{"formula": "SrMgAg2Zn2", "sg": "P-3m1", "case": "(11-20) surface, 4.5 Å film", "xc": "HSE06", "calculated band gap [eV]": 0.00}
{"formula": "CaAl2O4", "sg": "P21/m", "experiment": "CaAl2O4 (P21/c): volume = 12.73 Å³/atom (diffraction)", "xc": "SevenNet-0+D3(BJ) (machine-learned potential)", "cell volume per atom [Å3/atom]": 10.4}
{"formula": "Nb2CSe2", "sg": "P-3m1", "case": "point defect N_C, 11.1% N-doped", "xc": "OFR2", "remark": "doubtful: the cells may differ in a second way, such as a distortion that only some of them made, so their differences needn't come from the stated change", "electronic DOS in a window of about ±0.4 eV centered on the Fermi energy [states/eV per atom]": 0.255}
{"formula": "RhZnMgO4", "sg": "Imma", "case": "point defect Fe_Rh, substituted fraction x = 1/4", "xc": "GAM", "electronic DOS in a window of about ±0.4 eV centered on the Fermi energy [states/eV per atom]": 0.450, "spin polarization P close to the Fermi level [%]": -23.80, "net magnetic moment of the simulation cell (spin only) [μB]": 5.948, "largest atomic spin magnetic moment [μB]": 3.480}
{"formula": "KTaO3", "sg": "Pm-3m", "case": "Mo substituting for Ta, 1 in 8", "xc": "PBEsol", "substitution energy [eV]": 3.55}
{"formula": "MoSrF6", "sg": "C2", "xc": "HSE06", "largest atomic spin magnetic moment [μB]": 1.731}
{"formula": "GaCo8Mn4Si3", "sg": "R-3m", "xc": "r2SCAN", "electronic DOS in a window of about ±0.4 eV centered on the Fermi energy [states/eV per atom]": 0.384, "spin polarization P close to the Fermi level [%]": 63.33, "largest atomic spin magnetic moment [μB]": 3.094}
{"formula": "ZnCd3Se3Te", "sg": "Pmm2", "case": "neutral point defect V_Zn, 32-atom supercell, elemental reference states", "xc": "MACE-MPA-0 (machine-learned potential)", "formation energy E_f [eV]": 1.63}
{"formula": "PdHfTe4", "sg": "P-3m1", "xc": "OFR2", "remark": "doubtful", "electronic DOS in a window of about ±0.4 eV centered on the Fermi energy [states/eV per atom]": 0.373}
{"formula": "ReKClF5", "sg": "I4mm", "xc": "r2SCAN", "magnetic moment per atom [μB/atom]": 0.25}
{"formula": "Ru3V", "sg": "P6_3/mmc", "xc": "r2SCAN", "electronic DOS in a window of about ±0.2 eV centered on the Fermi energy [states/eV per atom]": 1.322}
{"formula": "CuRb2Cs3Sb2", "sg": "R-3m", "xc": "PET-OMat-S (machine-learned potential)", "elastic tensor component C44 [GPa]": 3.40, "Poisson's ratio from the Hill-averaged bulk and shear moduli": 0.310, "polycrystalline longitudinal elastic wave velocity v_l [km s⁻¹]": 2.246, "transverse sound velocity v_t of the polycrystalline aggregate [km s⁻¹]": 1.178, "θ_D from elastic constants [K]": 111.4}
{"formula": "Bi2AuPt", "sg": "R-3m", "case": "(11-20)-oriented surface, thickness t = 8.0 Å", "xc": "HLE17", "electronic DOS in a window of about ±0.2 eV centered on the Fermi energy [states/eV per atom]": 0.543}
{"formula": "NbTa2Cr3C6", "sg": "P3m1", "xc": "HISS", "largest atomic spin magnetic moment [μB]": 2.444}
{"formula": "CrNbP", "sg": "P-62m", "case": "(10-10)-oriented surface, thickness t = 5.5 Å", "xc": "HSE03", "calculated band gap [eV]": 0.00}
{"formula": "In2CdO4", "sg": "I4_1/amd", "case": "point defect Y_Cd, substituted fraction x = 1/4", "xc": "HSE06", "remark": "doubtful: it includes the strain energy of another functional's geometry", "substitution energy [eV]": -4.86}
{"formula": "BeCN2", "sg": "I-42d", "case": "(110)-oriented surface, thickness t = 8.1 Å", "xc": "PBEsol", "γ_surf [J m⁻²]": 0.31}
{"formula": "Zn5Au6Mg", "sg": "C2/m", "case": "neutral point defect C_i, supercell of 24 atoms", "xc": "HSE06", "electronic DOS in a window of about ±0.4 eV centered on the Fermi energy [states/eV per atom]": 0.230}
{"formula": "CoGa4Al", "sg": "I4/mcm", "case": "neutral Ga-on-Al antisite, 24-atom cell", "xc": "HSE06", "electronic DOS in a window of about ±0.4 eV centered on the Fermi energy [states/eV per atom]": 0.294}
{"formula": "Mn2ErGe2", "sg": "I4/mmm", "xc": "PBEsol+DMFT", "highest long-lived on-site d-electron moment in the paramagnetic (PM) phase [μB]": 2.198, "highest instantaneous on-site magnetic moment of the d electrons [μB]": 2.776}
{"formula": "Al5PtMg", "sg": "P4/mmm", "case": "point defect Zn_Al (11-fold site), substituted fraction x = 1/20", "xc": "BEEF-vdW", "remark": "doubtful: it includes the strain energy of another functional's geometry", "substitution energy [eV]": 0.16}
{"formula": "CdMgSSe", "sg": "Pm", "case": "(010)-oriented surface, thickness t = 14.6 Å", "xc": "HSE12", "calculated band gap [eV]": 3.23}
{"formula": "FeCo2Ga", "sg": "Fm-3m", "case": "Sc substituting for Fe, 1 in 8", "xc": "optPBE-vdW", "remark": "doubtful: it includes the strain energy of another functional's geometry", "substitution energy [eV]": -0.71}
{"formula": "Sn3Zr5C", "sg": "P6_3/mcm", "xc": "vdW-DF3-opt2", "electronic DOS in a window of about ±0.4 eV centered on the Fermi energy [states/eV per atom]": 0.566}